formula  space group  system  functional  remark  result  expt.
CaLaCuSe3  P2_1/m  -  DFT-PBEsol  -  average volume per atom 25.1 A^3/atom  -
ZrTiTa2V4Ge4  Pmm2  1 + 1 superlattice  MS2  doubtful: it includes the strain energy of another functional's geometry  ΔHf -0.60 eV per atom  -
ZrNb2Cd  P4_2/mmc  -  r2SCAN-L  doubtful: it includes the strain energy of another functional's geometry  ΔHf 0.14 eV per atom  -
β-CuCNS  R3m  -  PET-OMAD-S (machine-learned potential)  -  average volume per atom 16.6 A^3/atom  CuCNS (Pbca): volume 16.53 Å³/atom (diffraction)
U2SOTe2  P2_1/m  2 + 2 superlattice  SevenNet-l3i5 (machine-learned potential)  -  average volume per atom 23.8 A^3/atom  -
ZrPdPtGe2  I-4m2  -  PET-OMAD-S (machine-learned potential)  -  ΔHf -0.62 eV per atom  -
MnFe  Pm-3m  -  DFT-r2SCAN  doubtful: it includes the strain energy of another functional's geometry  ΔHf 0.30 eV per atom  -
CdZn2Sb2  P-3m1  -  DFT-r2SCAN  -  density 6.705 g/cm^3; ⟨dNN⟩ 2.796 Å; lattice parameter a 4.318 Å; c-axis lattice parameter 7.464 Å; Sb–neighbour distance averaged over the 7 closest atoms 2.880 Å  -
YbPdSb  F-43m  -  DFT-r2SCAN  -  ΔHf -1.02 eV per atom  -
Lu  P63/mmc  -  DFT-PBEsol  -  electronic density of states near the Fermi level (within about 0.4 eV) 1.469 states/eV per atom  -
Heusler MnCo2Ge  -  -  DFT (LDA)  -  ΔHf -0.22 eV per atom  formation enthalpy -127 kJ/mol, or -0.328 eV per atom (give or take 0.031, at 298 K, by direct synthesis calorimetry)
CaPd2GeSi  I4mm  -  DFT-r2SCAN  -  average volume per atom 18.0 A^3/atom  -
zircon-type ZrSiO4  -  -  DFT-HSE06  -  lattice parameter a 6.616 Å; c-axis lattice parameter 5.973 Å; density 4.657 g/cm^3; ⟨dNN⟩ 1.708 Å; Zr–neighbour distance averaged over the 8 closest atoms 2.200 Å  a = 6.58, c = 5.93 Å (zircon), density 4.68 g/cm³ (zircon (high))
LiCoIrSi  P3m1  3 + 3 superlattice  DFT-r2SCAN  -  electronic density of states near the Fermi level (within about 0.4 eV) 0.404 states/eV per atom; arithmetic mean of the Voigt and Reuss shear moduli 129.8 GPa; Young's modulus (Voigt–Reuss–Hill average) 324.9 GPa; polycrystalline Poisson's ratio ν (Hill average) 0.251; vL (polycrystal) 6.034 km/s; S-wave velocity of the polycrystalline material 3.478 km/s  -
TaAuCoCd  I-4m2  -  DFT-r2SCAN  -  reflectance R at λ = 589 nm 51.11 %; refractive index at a wavelength of 589 nm 3.502; extinction coefficient k at 589 nm 2.895; refractive index at a wavelength of 193 nm 1.847; extinction coefficient k at 193 nm 1.958  -
Cd2SeS  P3m1  3 + 3 superlattice  DFT-r2SCAN  -  calculated bandgap energy 1.12 eV  -